DFT results

With DFT-PBEsol, we obtain for MnCo$_{4}$Al$_{2}$Cd (space group Pmmm, orthorhombic) a net magnetic moment of 0.5 μB/atom.

With PET-MAD-S 1.6 (machine-learned potential), we obtain for La$_{4}$SbAs$_{2}$Te (space group P2/m, monoclinic) a volume of 32 Å³/atom.

Calculations on Ni$_{3}$CuAl$_{2}$ (space group P3m1, trigonal) (+2.4% biaxial strain in the (11-20) plane) with DFT-r2SCAN (remark: doubtful) yield an energy relative to the unstrained cell of 12.53 meV/atom.

With DFT-PBEsol, we obtain for CuGeO$_{3}$ (space group P2$_{1}$/c, monoclinic) (-1.5% biaxial strain in the (001) plane) a volume of 10 Å³/atom. In the lab, unstrained CuGeO3 (Pmma) shows a volume of 11.95 Å³/atom (diffraction).

Calculations on GeC (space group P63/mmc) (-3.6% uniaxial strain along [0001]) with DFT (LDA) yield an energy relative to the unstrained cell of 3.475 meV/atom and a uniaxial stress, positive in tension of -1.384 GPa.

Calculations on Co$_{3}$Ni (space group P4/mmm, tetragonal) with DFT-PBEsol yield a bulk modulus of 238 GPa.

With DFT-HSE06, we obtain for HgWO$_{4}$ (space group C2/c, monoclinic) a shortest distance from W to another atom of 1.806 Å.

With HSE06+D3(BJ), we obtain for C$_{8}$H$_{8}$I$_{4}$ (space group P2$_{1}$/c, monoclinic) (+3% uniaxial strain along [010], other dimensions held) a computed band gap of 3.5 eV.

With HSE12s, we obtain for wurtzite MgS (space group P6$_{3}$mc, hexagonal) a computed smallest direct gap of 4.606 eV.

Calculations on Ga5P2As3 (space group I-4m2) with DFT-HSE06 yield a computed band gap of 1.9 eV. Measurements on GaAs0.6P0.4 (alloy, F-43m) find a band gap of 1.91 eV (300 K).

With TM, we obtain for SrPt$_{3}$B (space group P4mm, tetragonal) a computed band gap of 0.0 eV.

Calculations on LaMnSbO$_{6}$ (space group P312, trigonal) (+2% biaxial strain in the (0001) plane, other dimensions held) with rVV10+U yield a net magnetic moment of 0.3 μB/atom.